Computed values

RbCaH2F (P4/mmm) (uniaxial strain ∥ [100]: +0.8%) was studied in r2SCAN, where its static dielectric constant ε_0 equals 11.
Within r²SCAN+rVV10, Sc2MoZn5 (I4mm) is found to have a cell volume per atom of 16 Å³/atom.
Within r2SCAN, MgInAlO4 (R3m) (uniaxial strain ∥ [0001]: +1%) is found to have an avg. transverse strain ε_T of -0.288 %.
Within PBEsol, Sn2PbSi (P-6m2) (-2% uniaxial strain along [0001]) is found to have a strain-induced change in total energy of 2.883 meV per atom and a tension-positive uniaxial stress of -1.534 GPa.
NaIrSe2 (R-3m) was studied in r2SCAN, where its computed electronic band gap equals 1.0 eV.
Ta4CrRu3N4 (I4mm) was studied in mBEEF, where its ΔH_f equals -0.6 eV per atom.
Within PBEsol+DMFT, Ba2CrTaO6 (Fm-3m) (remark: not the ground state) is found to have a maximum long-time d-shell magnetic moment in the paramagnetic phase of 2.915 μB and a highest instantaneous on-site magnetic moment of the d electrons of 3.061 μB.
Within MACE-MPA-0 (machine-learned potential), Ta2V3Ni (R-3m) (remark: without LO-TO splitting) is found to have an ω_max(Γ) of 239 cm^-1.
As measured, unstrained SiC (R3m) has a volume of 10.35 Å³/atom (diffraction). Within PBEsol+D3(BJ), SiC (Cmmm) ((001) biaxial strain, ε = +0.8%) is found to have a cell volume per atom of 14 Å³/atom.
NaLiBeS2 (Ima2) was studied in PBEsol, where its ε_∞ (isotropic average) equals 4.372 and its long-wavelength index of refraction (isotropic average) equals 2.091.
ZrTiFeAl3 (R3m) was studied in LDA, where its DOS near E_F (about ±0.2 eV) equals 1.117 states/eV per atom, its spin polarisation of the electronic states near the Fermi level equals -11.71 % and its maximum spin magnetic moment on a single atom equals 1.115 μB.
MgHf2Ti (P4/mmm) was studied in r²SCAN+SOC, where its DOS near E_F (about ±0.2 eV) equals 0.884 states/eV per atom and its mean Fermi velocity ⟨v_F⟩ equals 2.538 10⁵ m/s.
Within r²SCAN+rVV10, SrNiMnZn (R3m) is found to have a net magnetic moment μ of 1.1 μB/atom.
Within r2SCAN, ZrIn2Si (I4/mmm) is found to have a mass density of 7.181 g/cm^3, an average nearest-neighbour interatomic distance of 2.864 Å, a lattice parameter along the a axis of 4.050 Å, a unit-cell edge length c of 9.837 Å and a ⟨d_NN⟩ (Si site, 12-fold coordination) of 3.079 Å.
As measured, unstrained IrAs2 (P21/c) has an optical gap of 1.0 eV (300 K, direct, approximate). IrAs2 (P21/c) (same cell size and shape as CoAs2) was studied in PBEsol, where its computed electronic band gap equals 1.0 eV.
Experiment gives Sn2S3 (Pnma) a band gap of 1.1 eV (single crystal, 300 K, indirect, XPS and IPES). Within HSEsol, Sn2S3 (C2/m) is found to have a computed electronic band gap of 0.0 eV.
Experiment gives CaSO4 (Cmcm) a volume of 12.73 Å³/atom (diffraction). Within r2SCAN, anhydrite II (CaSO4) is found to have a cell volume per atom of 13 Å³/atom.
Within r2SCAN, La6Sb2Se3S (C2) is found to have a cell volume per atom of 30 Å³/atom.
Within MACE-MPA-0 (machine-learned potential), CuPt3Al8 (Pm-3m) is found to have a v_L (polycrystal) of 4.906 km/s, an isotropic aggregate V_S of 2.429 km/s and a Debye temperature from elastic wave velocities of 315.3 K.
GaAl2BN4 (I-4) (at 6 GPa) was studied in PBEsol, where its cell volume per atom equals 9 Å³/atom.
Within HSE06, Cd5S3SeTe (R3m) (remark: doubtful: it includes the strain energy of another functional's geometry) is found to have a ΔH_f of -0.7 eV per atom.
Within PBEsol, Au2In2BiSb (R3m) is found to have a cell volume per atom of 25 Å³/atom.
Within SevenNet-0 (machine-learned potential), V6RuPd (Pm-3) is found to have a ΔH_f of -0.2 eV per atom.
Within MACE-MPA-0 (machine-learned potential), AuBiOSe (Cmme) (on the lattice of AuBiOS) is found to have a lowest zone-centre optic mode frequency (negative when imaginary) of 22.90 cm^-1.
Within r2SCAN, TiIr2Cu (I4/mmm) is found to have a bulk resistivity at room temperature of 24 micro-ohm cm.
Within PBEsol, Nb2Co2GaBi (I-42d) is found to have a cell volume per atom of 17 Å³/atom.
Within r2SCAN, ScNi5 (Cmmm) (remark: without LO-TO splitting) is found to have an ω_max(Γ) of 289 cm^-1.
Within HSE12s, Zr2TiGa (P4/mmm) (same cell size and shape as Zr2TiSn) (remark: doubtful) is found to have a mean Fermi velocity ⟨v_F⟩ of 3.019 10⁵ m/s.
InGa3PSb2As (Pmm2) (-3% strain along [001], no Poisson relaxation) was studied in PBEsol, where its lowest zone-centre optic mode frequency (negative when imaginary) equals 47.76 cm^-1.
Within HSE06, WTaTiC3 (P-6) is found to have a stiffness matrix element C33 of 819.6 GPa, a stiffness matrix element C44 of 84.84 GPa, a Poisson's ratio (Voigt–Reuss–Hill average) of 0.301, a v_L (polycrystal) of 6.541 km/s, an isotropic aggregate V_S of 3.488 km/s and a Debye temperature from elastic wave velocities of 525.0 K.
montroydite (HgO) (Pnma) was studied in PBEsol+D3(BJ) (remark: doubtful: it relaxed to a cell whose proportions differ from the given one's by over 8%; without LO-TO splitting), where its ω_max(Γ) equals 455 cm^-1.
TaMnTe4 (P2/m) was studied in rVV10, where its bulk modulus B_0 equals 30 GPa.